compound & space group & system & functional & remark & static dielectric constant & experiment \\
\hline
PbHfN$_{2}$ & P3m1 & - & PBE+D3(BJ) & doubtful & 11.7 & - \\
ordered Mg$_{0.5}$Cd$_{0.5}$Se & P3m1 & - & PBEsol & doubtful & 8.8 & - \\
ordered Hf$_{0.5}$Zr$_{0.5}$O$_{2}$ & P-4m2 & uniaxial strain ∥ [001]: +3.6%, transverse dimensions constant & PBEsol & - & 107.7 & Hf0.5Zr0.5O2 (ferroelectric orthorhombic, Pca21): static permittivity = 40 (film, 10 nm, C-V measurement) \\
β-quartz BeF$_{2}$ & - & - & PBE & - & 3.4 & - \\
Zn$_{3}$SeTe$_{2}$ & Imm2 & - & PBEsol & doubtful & 11.4 & - \\
wurtzite CuI & - & uniaxially strained by +1.6% along [0001] & PBE & doubtful & 7.8 & unstrained CuI (F-43m): static permittivity = 6.5 \\
MgCdTe2 & P3m1 & - & PBE & doubtful & 9.7 & - \\
CdZn7S8 & P3m1 & +3.6% shear strain between [0001] and [1-100] & PBE & - & 9.6 & - \\
MgGeN$_{2}$ & R-3m & (0001) biaxial strain, ε = -1% & PBEsol & - & 20.6 & - \\
SrSnO$_{3}$ & Imma & (001) plane strained biaxially by -4.5%, remaining dimensions unchanged & PBEsol & - & 14.3 & unstrained SrSnO3 (Pnma): static permittivity = 12 (ceramic) \\
CoAlO$_{3}$ & R-3 & external pressure of 9 GPa & PBEsol & doubtful & 11.9 & - \\
CuAlO$_{2}$ & P6$_{3}$/mmc & lattice parameters set to CuGaO$_{2}$ values & PBEsol & - & 10.1 & unstrained CuAlO2 (R-3m): static permittivity = 5.5 (single crystal, along c, polarized infrared reflectance) \\
MgZn2O3 & P3m1 & - & PBEsol & doubtful & 8.4 & - \\
ordered Sn$_{0.5}$Ge$_{0.5}$C$_{7}$ & P-4m2 & (001) biaxial strain, ε = -0.5% & PBE & - & 7.9 & - \\
HfSnS4 & P-3m1 & at 2 GPa & PBE+D3(BJ) & - & 22.4 & - \\
LaOI & P4/nmm & - & PBEsol & - & 12.4 & - \\